r2SCAN gives a Mg2 Pd3 Zn4(010) slab (C2/m) (thickness t = 3.9 Å) a surface energy σ of 1.12 J/m2. HSE06 predicts that PbHfO3 (Ima2) has a volume of 15.0 Å3/atom. In the lab, PbHfO3 (Pbam) shows a volume of 14.12 Å³/atom (diffraction). r2SCAN gives an ordered InP$_{0.5}$As$_{0.5}$(010) slab (Cm) (thickness t = 4.2 Å) a surface energy σ of 0.52 J/m2. PBEsol+DMFT gives a Cr1 N5 Nb4(100) slab (I4/m) (thickness t = 10.3 Å) a largest lasting magnetic moment of any d shell in the paramagnetic regime of 3.766 μ_B and an instantaneous d-shell moment (maximum over sites) of 3.914 μ_B. PBEsol predicts that IrIn2 (I4/mcm) has an incompressibility of 115 GPa. HSE06 gives S substituting for Br (5-fold site) in Br5 K2 Ni1 (P4/mmm) (on 1 of 20 sublattice sites) (remark: doubtful: the cells may differ in a second way, such as a distortion that only some of them made, so their differences needn't come from the stated change) a total spin magnetic moment of the cell of 4.003 μ_B and a highest spin magnetic moment among all atomic sites of 1.207 μ_B. PBEsol predicts that a Ca2 Ru1 Zn6(0001) slab (P$\bar{3}$m1) (thickness t = 11.6 Å) has a WF of 3.89 eV. r2SCAN predicts that Cs substituting for Ba in Ba1 Ge1 Ir1 (P2$_{1}$3) (on 1 of 8 sublattice sites) has a substitutional energy of 2.16 eV.